First-principles data

Hf2Rh2In (space group P4/mbm), (101) surface, 10.3 Å film; HSEsol (remark: doubtful); DOS near EF (about ±0.2 eV): 0.481 states/eV per atom
ordered LaPSe₀.₂₅S₀.₇₅ (space group Pmn2₁, No. 31); hybrid DFT (HSE06); ΔE_mix vs. Pnma LaPS and Pnma LaPSe: 4.081 meV/atom
WAs₂ (tungsten diarsenide) (space group C2/m, No. 12), W-site Fe (Fe_W), substitution level 1/12; DFT (r2SCAN); ΔE_sub: 0.81 eV
LiIrF₆ (space group R3̄, No. 148); vdW-DF-C09; DOS near EF (about ±0.4 eV): 0.530 states/eV per atom; spin polarization near EF: -84.13 %; largest single-site spin moment (m_max): 1.152 Bohr magnetons
NbMo (space group P4/nmm, No. 129), (100) face, d_slab = 6.8 Å; DFT (PBEsol); surface energy γ: 2.90 J/m²
BaSrCa₂Pt (space group P4/mmm, No. 123), neutral B interstitial defect (Bᵢ), 30-site supercell, all Δμ = 0 relative to the elemental phases; hybrid DFT (HSE06) (remark: doubtful: it includes the strain energy of another functional's geometry); E_f: 1.68 eV
TaW6, (10-10) film, about 10 Å thick ({541} on the underlying cubic axes), with Re for the outermost W; HISS; DOS near EF (about ±0.2 eV): 0.386 states/eV per atom
Mo3ReS6Se2 (space group Pmm2), neutral Mo vacancy (next to 2 S and 4 Se), 24-atom cell; DFT (r2SCAN); DOS near EF (about ±0.4 eV): 0.545 states/eV per atom
Y₅Au₂Sb (space group I4/mcm, No. 140); DFT (r2SCAN); lattice parameter a: 8.082 Å; c lattice constant: 13.03 Å
MoIr₃Al₂ (space group P4/mmm, No. 123), (110) face, d_slab = 4.1 Å; hybrid DFT (HSE06) (remark: doubtful); DOS near EF (about ±0.2 eV): 0.617 states/eV per atom
CsTlTeSe₂ (space group C2/m, No. 12); DFT (r2SCAN); minimum distance between any two atoms: 2.620 Å
MgZrRh (space group Pnma, No. 62), (100) face, d_slab = 11.1 Å; hybrid DFT (HSE06); DOS near EF (about ±0.2 eV): 0.469 states/eV per atom
YInV₂O₈ (space group I4̄m2, No. 119), vanadium-site Nb (Nb_V) (site 2 of 2), substitution level 1/6; r²SCAN+D3(BJ)-ATM; computed widest gap in the density of states around EF: 3.164 eV; computed energy gap between occupied and unoccupied states: 3.164 eV
Cu₄ZnAl (space group C2/m, No. 12), (010) face, d_slab = 5.2 Å; EV93; workfunction: 3.78 eV
TiNbAl2 (space group P4/mmm), Hf substituting for Nb, 1 in 8; DFT (r2SCAN); ΔE_sub: 0.07 eV
Pt₂CuIn (space group I4/mmm, No. 139); DFT (PBEsol) (remark: without LO-TO splitting); top zone-centre optical mode: 200 1/cm
ZrCo₄Au (space group F4̄3m, No. 216), neutral Au vacancy (V_Au), simulation box of 24 atoms; r²SCAN+rVV10; DOS near EF (about ±0.4 eV): 0.937 states/eV per atom; spin polarization near EF: -56.24 %; largest single-site spin moment (m_max): 1.795 Bohr magnetons
RhIn₂ (space group I4/mcm, No. 140), (101) face, d_slab = 6.4 Å; DFT (PBEsol) (remark: doubtful: the cells may differ in a second way, such as a distortion that only some of them made, so their differences needn't come from the stated change); mean nearest-neighbor separation: 2.655 Å; film thickness t from the outermost nuclear positions: 4.832 Å; minimum distance between any two atoms: 2.619 Å
Ga₂AlN₂P (space group Imm2, No. 44), (100) face, d_slab = 6.8 Å; PBEsol+D3(BJ); computed band gap: 1.76 eV
Ba2YB2O6Cl (space group P21/m), neutral Ba vacancy (11-fold site), 48-atom cell; DFT (PBEsol); total magnetization of the cell: 2 Bohr magnetons; largest single-site spin moment (m_max): 0.172 Bohr magnetons
Heusler VNi₂Al, (110) face, d_slab = 4.1 Å; hybrid DFT (HSE06); workfunction: 4.76 eV
AuAg8 (space group I4/mmm), (100) surface, 17.2 Å film; GAM (remark: doubtful: it includes the strain energy of another functional's geometry); surface energy γ: 0.75 J/m²
BiInO₃ (bismuth indate) (space group Pnma, No. 62); DFT (LDA); atomic volume: 13.5 A^3/atom [expt.: volume = 13.99 Å³/atom (diffraction)]
Mg2CuGaS4 (space group I-42m), Se substituting for S, 1 in 16; hybrid DFT (HSE06); computed widest gap in the density of states around EF: 2.920 eV; computed energy gap between occupied and unoccupied states: 2.920 eV
Nb₂CoNi₃ (space group P6₃/mmc, No. 194), (101̄0) face, d_slab = 12.3 Å; hybrid DFT (HSE06); DOS near EF (about ±0.2 eV): 0.433 states/eV per atom; spin polarization near EF: -7.40 %; largest single-site spin moment (m_max): 2.040 Bohr magnetons
Sb₂Te₂Se₃ (space group C2/m, No. 12); SCAN+rVV10; atomic volume: 32.7 A^3/atom
Sc₄IrCu₂Zn (space group R3̄m, No. 166), (101̄0) face, d_slab = 6.6 Å; hybrid DFT (HSE06); DOS near EF (about ±0.2 eV): 0.565 states/eV per atom
YLu3S4Te2 (space group C2); DFT (PBEsol) (remark: doubtful: it relaxed to a cell whose proportions differ from the given one's by over 8%); polycrystalline transverse sound velocity: 2.111 km/s; Debye characteristic temperature from elastic data: 231.2 K
NbSeSI2 (space group P-1); optB88-vdW; electron effective mass: 1.21 m_0
Sr₂Ti₂Sb₂OF₂ (space group I4/mmm, No. 139); DFT (r2SCAN); DOS near EF (about ±0.4 eV): 0.334 states/eV per atom
Fr₂NaFeCl₆ (space group Fm3̄m, No. 225), (110) face, d_slab = 14.6 Å; DFT (r2SCAN); E_vac − E_CBM: 5.47 eV
Ta2InSe2S2 (space group Cm), neutral Se-on-In antisite, 35-atom cell, from the pure elements; hybrid DFT (HSE06) (remark: doubtful: it includes the strain energy of another functional's geometry); E_f: 0.63 eV